Computed values

At the PBEsol level, TiTaZr$_2$O$_8$ [C222] shows a cell volume per atom of 13 Å^3/atom.
At the PBEsol level, MnPd8 [I4/mmm] shows a cell volume per atom of 14 Å^3/atom.
At the PBEsol level, Ca$_3$BaSe$_4$ [P4/mmm] shows a cell volume per atom of 28 Å^3/atom.
At the MACE-MPA-0 (machine-learned potential) level, SnAlCo$_4$Mn$_2$ [C2/m] shows a cell volume per atom of 13 Å^3/atom.
According to MACE-MPA-0 (machine-learned potential), perovskite-type CdGeO$_3$ has a cell volume per atom of 11 Å^3/atom. When CdGeO3 (C2/c) is measured, the volume is 13.41 Å³/atom (diffraction).
At the r2SCAN+D3(BJ) level, RhSc$_3$ [Pnma] shows a cell volume per atom of 21 Å^3/atom.
At the PBEsol level, Co$_2$MgCa$_2$ [C2/m] shows a cell volume per atom of 20 Å^3/atom.
According to PET-MAD-S 1.6 (machine-learned potential), GaAl$_5$NP$_3$As$_2$ [Pm] has a cell volume per atom of 19 Å^3/atom.
At the vdW-DF-C09 level, WO$_3$ [Pm-3m] shows a cell volume per atom of 14 Å^3/atom. As measured, WO3 (P21/c) has a volume of 13.24 Å³/atom (diffraction).
According to PBEsol, LiHf2N3 [C2/m] (remark: doubtful: it relaxed to a cell whose proportions differ from the given one's by over 8%) has a cell volume per atom of 11 Å^3/atom.
At the PBEsol level, InScO [R-3m] shows a cell volume per atom of 17 Å^3/atom.
According to r2SCAN, CrV$_3$ [P4/mmm] has a cell volume per atom of 13 Å^3/atom.
At the r2SCAN+D3(BJ) level, PbCa$_2$Br$_6$ [C2/m] shows a cell volume per atom of 34 Å^3/atom.
According to HSE06, GaNaTe₂ [No. 122] has a cell volume per atom of 34 Å^3/atom.
According to r2SCAN, Ir2As2TeSe [P21] has a cell volume per atom of 19 Å^3/atom.
At the PBEsol level, MoK$_2$OF$_5$ [I4mm] shows a cell volume per atom of 17 Å^3/atom.
According to r2SCAN, Ni$_2$TiLaGe$_2$ [P-3m1] has a cell volume per atom of 17 Å^3/atom.
According to MACE-MPA-0 (machine-learned potential), NbYO$_4$ [P2/c] has a cell volume per atom of 13 Å^3/atom. Experimentally, NbYO4 (C2/c) has a volume of 12.36 Å³/atom (diffraction).
At the r2SCAN+rVV10 level, Fe$_4$Ca$_4$P$_4$C$_3$N [I4mm] shows a cell volume per atom of 14 Å^3/atom.
At the r2SCAN-L level, Mo3W3Si2 [R32] shows a cell volume per atom of 15 Å^3/atom.
According to r2SCAN, Ni$_3$Ta [P6$_3$/mmc] has a cell volume per atom of 12 Å^3/atom. Measurements on Ni3Ta (Pmmn) find a volume of 12.22 Å³/atom (diffraction).
According to PBEsol, Al$_2$CoTeO$_8$ [Cmmm] has a cell volume per atom of 9 Å^3/atom.
At the SevenNet-0 (machine-learned potential) level, Bi$_2$RuTiO$_8$ [Amm2] shows a cell volume per atom of 14 Å^3/atom.
According to SevenNet-l3i5 (machine-learned potential), ZnCs₂Cl₄F [No. 123] has a cell volume per atom of 32 Å^3/atom.